{"formula": "PbSi4O9", "sg": "C2", "xc": "r²SCAN+rVV10", "remark": "doubtful", "harmonic mean of the directional hole effective masses [m₀]": 2.528}
{"formula": "Fr2CuAgTiS4", "sg": "C222", "case": "+2% uniaxial strain parallel to [010]", "xc": "DFT-r2SCAN", "remark": "without LO-TO splitting", "highest Γ-point phonon frequency [cm-1]": 418}
{"formula": "intermetallic Zr6AlSn", "sg": "P4/mmm", "xc": "optB88-vdW", "average volume per atom [A^3/atom]": 21.5}
{"formula": "ZrSn2GeO8", "sg": "I-4", "xc": "DFT-r2SCAN", "electron band mass [m₀]": 0.31}
{"formula": "TlSiS3", "sg": "P-31m", "xc": "DFT (LDA)", "remark": "without LO-TO splitting", "highest Γ-point phonon frequency [cm-1]": 532}
{"formula": "CaAg2Te2 (calcium silver telluride)", "sg": "P-3m1", "xc": "vdW-DF3-opt2", "second-order elastic constant C33 [GPa]": 71.95, "second-order elastic constant C44 [GPa]": 12.65, "ν (Hill average)": 0.359, "polycrystalline longitudinal sound velocity [km s⁻¹]": 3.288, "v_t (polycrystal) [km s⁻¹]": 1.544, "Debye temperature from elastic constants [K]": 172.3}
{"formula": "intermetallic Ta2NbWRu2", "sg": "Cmmm", "xc": "DFT-r2SCAN", "remark": "without LO-TO splitting", "highest Γ-point phonon frequency [cm-1]": 239}
{"formula": "Zr2GaC MAX phase", "xc": "DFT-PBEsol", "average volume per atom [A^3/atom]": 16.6}
{"formula": "intermetallic CaTaIr", "sg": "P4/nmm", "xc": "SOGGA11", "average volume per atom [A^3/atom]": 24.6}
{"formula": "intermetallic HfZrSn", "sg": "I4mm", "xc": "PET-OMat-S (machine-learned potential)", "G_VRH [GPa]": 40.73, "E_VRH [GPa]": 108.1, "second-order elastic constant C11 [GPa]": 131.3, "second-order elastic constant C12 [GPa]": 116.8, "second-order elastic constant C13 [GPa]": 70.08, "second-order elastic constant C33 [GPa]": 163.6}
{"formula": "SrTiBr6", "sg": "R-3m", "xc": "rev-vdW-DF2", "second-order elastic constant C44 [GPa]": 9.36}
{"formula": "Cs2AgRhF6", "sg": "Fm-3m", "xc": "BLYP", "G_VRH [GPa]": 14.81, "E_VRH [GPa]": 39.61, "second-order elastic constant C11 [GPa]": 59.89, "second-order elastic constant C12 [GPa]": 30.83, "second-order elastic constant C44 [GPa]": 15.01}
{"formula": "SrPbMg2O2S2", "sg": "P3m1", "xc": "r²SCAN+rVV10", "heat of formation [eV per atom]": -2.02}
{"formula": "tantalum disulphide", "sg": "R-3m", "case": "sheared by +2.25% between the [11-20] and [1-100] axes", "xc": "HSE06+D3(BJ)", "average v_F [10⁵ m/s]": 6.742, "energy relative to the unstrained structure [meV atom⁻¹]": 2.460, "τ [GPa]": 1.860}
{"formula": "intermetallic CsRbAuBi", "sg": "Ama2", "xc": "DFT-PBEsol", "remark": "without LO-TO splitting", "highest Γ-point phonon frequency [cm-1]": 150}
{"formula": "intermetallic La2AlSn", "sg": "Amm2", "xc": "DFT-r2SCAN", "lowest ω_opt(Γ) (< 0 if imaginary) [cm-1]": 86.47}
{"formula": "intermetallic Ti2TaNi", "sg": "P4/mmm", "xc": "OFR2", "average volume per atom [A^3/atom]": 15.3}
{"formula": "CaCd2Zn2Te5 (calcium cadmium zinc telluride)", "sg": "R3m", "xc": "optB88-vdW", "calculated E_g (direct) [eV]": 0.596}
{"formula": "Ag2ZnPbSe4 (silver zinc lead selenide)", "sg": "I-4", "xc": "DFT-HSE06", "calculated band gap E_g [eV]": 0.22}
{"formula": "intermetallic AuZn", "sg": "P4/nmm", "xc": "SG4", "calculated band gap E_g [eV]": 0.00, "measured": "AuZn (CsCl type, Pm-3m): band gap = 0 eV (a metal, no gap)"}
{"formula": "intermetallic TiTa2Mo6", "sg": "P-31m", "xc": "DFT (LDA)", "near-Fermi-level density of states (DOS, window half-width ≈ 0.2 eV) [states/eV per atom]": 0.636}
{"formula": "intermetallic AuPt", "sg": "P-6m2", "xc": "DFT-HSE06", "remark": "without LO-TO splitting", "highest Γ-point phonon frequency [cm-1]": 133}
{"formula": "In6PAs2Sb3", "sg": "P3m1", "xc": "HISS+SOC", "calculated E_g (direct) [eV]": 0.174}
{"formula": "intermetallic CaAg5", "sg": "F-43m", "xc": "vdW-DF-cx", "near-Fermi-level density of states (DOS, window half-width ≈ 0.2 eV) [states/eV per atom]": 0.433}
{"formula": "Sc2InF7 (scandium indium fluoride)", "sg": "Cmmm", "xc": "DFT-PBEsol", "Debye temperature from elastic constants [K]": 412.0}
{"formula": "Na2LiAgBe4Sb4", "sg": "C2/m", "xc": "PET-OMat-S (machine-learned potential)", "bulk modulus B [GPa]": 37}
{"formula": "Zr2ZnSi2 (zirconium zinc silicide)", "sg": "C2/c", "xc": "PET-OMat-S (machine-learned potential)", "G_VRH [GPa]": 79.72, "E_VRH [GPa]": 196.9, "ν (Hill average)": 0.235, "polycrystalline longitudinal sound velocity [km s⁻¹]": 6.226, "v_t (polycrystal) [km s⁻¹]": 3.664, "Debye temperature from elastic constants [K]": 470.2}
{"formula": "CdZnGeSe4", "sg": "I-4", "case": "-2.4% uniaxial strain parallel to [100]", "xc": "DFT-HSE06", "calculated band gap E_g [eV]": 1.82}
{"formula": "intermetallic Sc2Pt2Zn", "sg": "C2/m", "xc": "r²SCAN+SOC", "near-Fermi-level density of states (DOS, window half-width ≈ 0.4 eV) [states/eV per atom]": 0.583}
{"formula": "LiCu2BiS4 (lithium copper bismuth sulfide)", "sg": "I-42m", "xc": "r²SCAN+SOC", "heat of formation [eV per atom]": -0.46}
{"formula": "YH2S2Cl", "sg": "P21/m", "xc": "DFT (LDA)", "remark": "doubtful: it includes the strain energy of another functional's geometry", "heat of formation [eV per atom]": -1.33}
{"formula": "LiZnP", "sg": "F-43m", "xc": "rVV10", "average volume per atom [A^3/atom]": 16.1, "measured": "volume = 16.08 Å³/atom (diffraction)"}